Nb$_3$VN$_4$ [P$\bar{6}$m2], (11$\bar{2}$0)-oriented surface, 4.4 Å thick film
functional: PBEsol
E$_{vac}$ − E$_F$: 4.01 eV

PdAu [Pm$\bar{3}$m], (110)-oriented surface, 9.1 Å thick film
functional: PBE
E$_{vac}$ − E$_F$: 5.28 eV

PdSe2 [Pa-3], (100) surface, 9.3 Å film
functional: PBE
E$_{vac}$ − E$_F$: 4.83 eV
measured: PdSe2 (puckered pentagonal layered, Pbca): work function 4.88 eV (film, 20 layers, Kelvin probe force microscopy)

beta-manganese monoboride, (001)-oriented surface, 4.1 Å thick film
functional: r2SCAN
remark: doubtful
E$_{vac}$ − E$_F$: 4.47 eV

PtPdGeSi [Pmn2$_1$], (100)-oriented surface, 7.2 Å thick film
functional: r2SCAN
E$_{vac}$ − E$_F$: 4.74 eV

NiSi (nickel monosilicide), slab model of the (001) surface, roughly 11 Å in thickness, outermost Si sites occupied by Al
functional: PBE
E$_{vac}$ − E$_F$: 3.96 eV

AuCu3-type LaPd$_3$, (111)-oriented surface, 9.6 Å thick film
functional: PBE
E$_{vac}$ − E$_F$: 3.52 eV

SrAl2Si2 [P-3m1], (10-11) surface, 6.5 Å film
functional: PW91
E$_{vac}$ − E$_F$: 3.24 eV

simple cubic germanium, (111)-oriented surface, 4.6 Å thick film
functional: r2SCAN
E$_{vac}$ − E$_F$: 3.73 eV
measured: Ge (Fd-3m): work function 4.8 eV (single crystal, (111) face, 300 K, cleaved surface, photoelectric)

Na$_2$Zn [I4/mcm], (101)-oriented surface, 11.2 Å thick film
functional: PBE
E$_{vac}$ − E$_F$: 2.73 eV

ordered Nb$_{0.5}$Ta$_{0.5}$O$_2$ [Cm], freestanding sheet, 1-layer-thick film
functional: PBE+D3(BJ)
E$_{vac}$ − E$_F$: 6.86 eV

YAl4N5 [C2/m], (100) surface, 8.7 Å film
functional: PBEsol
E$_{vac}$ − E$_F$: 4.81 eV